Simulation summary

platinum tantalum selenide (PtTaSe4) [C2/m] / vdW-DF-C09 / density of states within about 0.2 eV of the Fermi level 0.528 states/eV per atom
Mo4AuGeC2 [P-6m2], -2.4% uniaxial strain along [11-20], other dimensions held / r2SCAN+SOC / density of states within about 0.2 eV of the Fermi level 0.538 states/eV per atom
Co3Ga2Al2 [R-3m] / r2SCAN / density of states within about 0.2 eV of the Fermi level 0.685 states/eV per atom
Au4Cu3Hg [I4/mmm] / PBEsol (remark: doubtful) / density of states within about 0.2 eV of the Fermi level 0.337 states/eV per atom
lanthanum manganese germanide (LaMnGe) [P4/nmm], +2% uniaxial strain along [001] / r2SCAN+SOC / density of states within about 0.2 eV of the Fermi level 0.915 states/eV per atom / largest spin moment on one atom 3.439 μB / largest orbital moment on one atom, in size 0.004 μB [expt.: unstrained LaMnGe (P4/nmm): ordered moment 2.41 μB (for Mn, 280 K, neutron powder diffraction)]
B2 MnPd, -3% biaxial strain in the (111) plane, other dimensions held / PBEsol (remark: not the ground state) / density of states within about 0.2 eV of the Fermi level 0.616 states/eV per atom / spin polarisation near the Fermi level -58.60 % / largest spin moment on one atom 3.833 μB / energy relative to the unstrained cell 32.91 meV/atom / mean in-plane stress, positive in tension -13.10 GPa [expt.: unstrained MnPd (P4/mmm): ordered moment 4.4 μB (for Mn, neutron diffraction)]
palladium silicide (Pd2Si) [P-62m], -3% biaxial strain in the (11-20) plane, other dimensions held / PBEsol / density of states within about 0.2 eV of the Fermi level 0.190 states/eV per atom / energy relative to the unstrained cell 36.93 meV/atom / mean in-plane stress, positive in tension -15.42 GPa
manganese boride (MnB4) [Immm], +4.5% shear strain between [001] and [100] / LDA / density of states within about 0.2 eV of the Fermi level 0.208 states/eV per atom / spin polarisation near the Fermi level -2.93 % / largest spin moment on one atom 0.493 μB
Nb-Ta-Mo compound Nb3Ta2Mo4 [P-3m1] / LDA (VWN) (remark: doubtful) / density of states within about 0.2 eV of the Fermi level 0.665 states/eV per atom
Ta [Pm-3n] / PBEsol / density of states within about 0.2 eV of the Fermi level 0.992 states/eV per atom / shear modulus (Hill average) 59.79 GPa / Young's modulus (Hill average) 163.6 GPa / elastic constant C11 301.0 GPa / elastic constant C12 159.8 GPa / elastic constant C44 53.49 GPa [expt.: Ta (Im-3m): shear modulus 68.8 GPa (polycrystal, ultrasonic interferometry with X-ray diffraction to 12 GPa); Ta (bcc, Im-3m): Young's modulus 185.7 GPa]
lanthanum cobalt nickel carbide (La2CoNiC) [P4/mmm] / optB88-vdW / density of states within about 0.2 eV of the Fermi level 0.587 states/eV per atom
Nb [Im-3m], +3.6% shear strain between [110] and [001] / HSE06 / density of states within about 0.2 eV of the Fermi level 1.254 states/eV per atom / mean Fermi velocity 6.658 10⁵ m/s
Ir-Al compound Ir5Al [P4/mmm], on the lattice of Au5Al / PBEsol+SOC / density of states within about 0.2 eV of the Fermi level 1.320 states/eV per atom
titanium platinum nickel silicide (TiPtNi2Si4) [Pm], -1% uniaxial strain along [001] / r2SCAN / density of states within about 0.2 eV of the Fermi level 0.503 states/eV per atom / energy relative to the unstrained cell 0.598 meV/atom / uniaxial stress, positive in tension -1.321 GPa
Fe-Pd-Ni compound FePdNi [Amm2] / LDA / density of states within about 0.2 eV of the Fermi level 0.834 states/eV per atom / spin polarisation near the Fermi level -68.98 % / largest spin moment on one atom 2.832 μB
Ti-Mn-Pd compound TiMnPd6 [P4/mmm], at 10 GPa / HSE06 / density of states within about 0.2 eV of the Fermi level 0.464 states/eV per atom / spin polarisation near the Fermi level -10.01 % / shear modulus (Hill average) 70.40 GPa / Young's modulus (Hill average) 190.3 GPa / elastic constant C11 255.6 GPa / elastic constant C12 192.9 GPa
niobium carbide (Nb2C) [P-3m1] / LDA / density of states within about 0.2 eV of the Fermi level 0.490 states/eV per atom / mean Fermi velocity 2.898 10⁵ m/s
Y2IrPd3 [R-3m] / TASK / density of states within about 0.2 eV of the Fermi level 0.696 states/eV per atom
As1 Ce2 Cl2 I1 [P4mm], +1% uniaxial strain along [001] / optB86b-vdW / density of states within about 0.2 eV of the Fermi level 2.434 states/eV per atom / spin polarisation near the Fermi level 96.14 % / largest spin moment on one atom 1.004 μB
Ni7GaAs2 [I4/mmm], +2% biaxial strain in the (001) plane / mBEEF / density of states within about 0.2 eV of the Fermi level 0.498 states/eV per atom
post-perovskite Fe2O3 [Cmcm], +2.4% biaxial strain in the (010) plane, other dimensions held / r2SCAN / density of states within about 0.2 eV of the Fermi level 0.157 states/eV per atom / spin polarisation near the Fermi level 76.95 % / largest spin moment on one atom 4.134 μB / energy relative to the unstrained cell 13.05 meV/atom / mean in-plane stress, positive in tension 9.460 GPa [expt.: unstrained Fe2O3 (α, corundum, R-3c): ordered moment 5 μB (for Fe)]
scandium iron zinc germanide (Sc2FeZn4Ge2) [I4/mmm] / GAM / density of states within about 0.2 eV of the Fermi level 0.517 states/eV per atom / spin polarisation near the Fermi level -26.60 % / largest spin moment on one atom 2.702 μB
CaFe2Si2 [I4/mmm], -1% uniaxial strain along [001] / PBEsol+SOC / density of states within about 0.2 eV of the Fermi level 0.875 states/eV per atom / largest spin moment on one atom 0.645 μB / largest orbital moment on one atom, in size 0.018 μB
niobium selenide (Nb2Se3) [P21/m] / HISS / density of states within about 0.2 eV of the Fermi level 0.236 states/eV per atom
fcc Fe [Fm-3m], -0.5% uniaxial strain along [110] / LDA (VWN) / density of states within about 0.2 eV of the Fermi level 1.219 states/eV per atom / mean Fermi velocity 3.165 10⁵ m/s / spin polarisation near the Fermi level -22.68 % / largest spin moment on one atom 2.448 μB [expt.: unstrained Fe (γ, Fm-3m): ordered moment 0.7 μB (for Fe, neutron diffraction)]
A15 V3Ge [Pm-3n], +2.25% shear strain between [001] and [110] / OFR2 / density of states within about 0.2 eV of the Fermi level 1.451 states/eV per atom
CoV3P4 [Pm] / HSE06 / density of states within about 0.2 eV of the Fermi level 0.414 states/eV per atom
Ti-Ga compound Ti5Ga3 [Cmmm] / LDA / density of states within about 0.2 eV of the Fermi level 0.940 states/eV per atom
Hf-Pd-Cu compound HfPd2Cu [P4/mmm] / PBEsol / density of states within about 0.2 eV of the Fermi level 0.892 states/eV per atom / mean Fermi velocity 2.595 10⁵ m/s
Fe-Ni compound Fe7Ni [Pmmm], -0.75% biaxial strain in the (001) plane / HSE06 / density of states within about 0.2 eV of the Fermi level 0.369 states/eV per atom / spin polarisation near the Fermi level -37.19 % / largest spin moment on one atom 3.208 μB / energy relative to the unstrained cell 0.750 meV/atom / mean in-plane stress, positive in tension -1.728 GPa
HfZr2N [Immm], -0.75% biaxial strain in the (001) plane / PBEsol / density of states within about 0.2 eV of the Fermi level 0.579 states/eV per atom / mean Fermi velocity 3.739 10⁵ m/s / energy relative to the unstrained cell 2.130 meV/atom / mean in-plane stress, positive in tension -2.524 GPa
Mo2 Se2 Ta1 Te4 [P3m1] / r2SCAN+rVV10 / density of states within about 0.2 eV of the Fermi level 0.434 states/eV per atom